- D019 Ti3Sn (space group P63/mmc), As substituting for Sn, 1 in 6: HSE06 (remark: doubtful: it includes the strain energy of another functional's geometry) substitution energy -0.53 eV
- monoclinic CoSI (space group C2/m), nanosheet, layer count 2: SCAN+rVV10 electron affinity 4.49 eV
- RuCoCu, (10-10) film, about 9 Å thick, with Pd for the outermost Cu: HISS density of states within about 0.2 eV of the Fermi level 0.317 states/eV per atom, spin polarisation near the Fermi level -17.36 %, largest spin moment on one atom 2.349 μB
- SnAs (space group R3m), sheet, 2 layers: HSEsol+SOC calculated band gap 0.89 eV
- Mo₃S₅Te, nanosheet: HSE06 (remark: doubtful) ionization potential 5.62 eV
- Ca2Rh3P (space group R-3m): LDA density of states within about 0.4 eV of the Fermi level 0.522 states/eV per atom
- tetragonal Ba₄SnF₁₀ (space group I4/m), (1 0 1)-oriented surface, 10.3 Å thick film: r2SCAN calculated smallest direct gap 4.869 eV
- tetragonal CaY₂O₂ (space group I4/mmm), (1 0 0)-oriented surface, 3.9 Å thick film: r²SCAN+D3(BJ) work function 2.82 eV
- trigonal TaNbMo₂P₄ (space group P3m1), neutral native niobium interstitial, supercell size: 48 atoms, reference: pure elements: PBEsol (remark: doubtful: a label or description may not fit the structure that was computed) formation energy 5.69 eV
- tetragonal K₂NaNbO₄ (space group I4̄), (1 0 0)-oriented surface, 14.3 Å thick film: SevenNet-l3i5 (machine-learned potential) surface energy 0.42 J/m²
- cubic Sc₂Rh₆B (space group Fm3̄m), neutral missing boron atom, supercell size: 36 atoms, reference: pure elements: PBEsol formation energy 2.34 eV
- ScHfTaO6 (space group P42nm), (100) surface, 4.8 Å film: PBEsol ionization potential 7.74 eV
- SnPb6GeSe8 (space group Cm): rVV10 formation energy -0.34 eV per atom
- YPt5Al2 (space group I4/mmm), (100) surface, 4.1 Å film: PBEsol surface energy 1.83 J/m²
- trigonal HgZn₃SeTe₃ (space group P3m1), antimony incorporated on the tellurium sublattice (next to 1 Hg and 3 Zn), site fraction 1/12: r²SCAN+rVV10 substitution energy 1.14 eV
- monoclinic Cr₃Rh₄ (space group C2/m), manganese incorporated on the chromium sublattice (next to 5 Cr and 7 Rh), dopant: Mn, 16.7%: r2SCAN (remark: doubtful) density of states within about 0.4 eV of the Fermi level 0.925 states/eV per atom, spin polarisation near the Fermi level 21.42 %, net spin moment of the cell 5.362 μB, largest spin moment on one atom 3.775 μB
- monoclinic SnGeS₂Se₂ (space group P2₁/m), nanosheet, 1 monolayer: HSE06 (remark: doubtful) electron affinity 5.56 eV
- cubic Pd₃S₄ (space group Fd3̄m), selenium incorporated on the sulfur sublattice, site fraction 1/32: HSE06 density of states within about 0.4 eV of the Fermi level 0.221 states/eV per atom
- tetragonal Sc₄FeGa₃ (space group P4/mmm), (1 1 0)-oriented surface, 4.5 Å thick film: HSE06 (remark: doubtful: it includes the strain energy of another functional's geometry) surface energy 1.47 J/m²
- Zr₃TiS₈, neutral missing sulfur atom (next to 1 Ti and 2 Zr) in a sheet, calculated in a cell of 36 atoms: r²SCAN+D3(BJ)-ATM ionization potential 5.54 eV
- alpha-tungstia (space group P4/nmm), lanthanum incorporated on the tungsten sublattice, site fraction 1/8: PBEsol calculated gap between filled and empty levels 0.305 eV
- hexagonal Ru₃Rh (space group P6₃/mmc), platinum incorporated on the ruthenium sublattice, site fraction 1/18: OFR2 (remark: doubtful: it includes the strain energy of another functional's geometry) substitution energy 0.12 eV
- rhombohedral Al₉Ni₄Pt₂ (space group R3): HSE06 volume 14.4 Å³ per atom
- monoclinic Sn₆SSe₅ (space group C2/m), (0 1 0)-oriented surface, 18.9 Å thick film: PET-OMat-S (machine-learned potential) surface energy 0.27 J/m²
- wolframite-type GaTaO4 (space group P2/c), Lu substituting for Ta, 1 in 8: PBEsol calculated widest gap near the Fermi level 3.454 eV, calculated gap between filled and empty levels 0.000 eV [experimental value: undoped GaTaO4 (P2/c): band gap 4.61 eV (powder, diffuse reflectance)]
- monoclinic ZrTe₃ (zirconium tritelluride) (space group P2₁/m), iodine incorporated on the tellurium sublattice (site 1 of 3), site fraction 1/24: rVV10 substitution energy -0.51 eV
- orthorhombic Sr₃GeSe₄ (space group Pmn2₁), neutral missing strontium atom (site 2 of 2), supercell size: 32 atoms, reference: pure elements: LDA (remark: doubtful: it includes the strain energy of another functional's geometry) formation energy 5.86 eV
- Au4InGa2 (space group R-3m): HISS density of states within about 0.2 eV of the Fermi level 0.323 states/eV per atom
- tetragonal LiAg₃Cl₄ (space group I4̄2m): GFN1-xTB (tight binding) mean electron effective mass 1.07 electron masses
- monoclinic diarsenic tritelluride, zinc incorporated on the arsenic sublattice (6-fold site), site fraction 1/12: r²SCAN+rVV10 (remark: doubtful) substitution energy -0.15 eV
- Pd4Ge (space group Cmmm), (100) surface, 8.0 Å film: mBEEF density of states within about 0.2 eV of the Fermi level 0.384 states/eV per atom
- tetragonal La₅Se₄S (space group I4/mmm): r²SCAN+SOC volume 27.9 Å³ per atom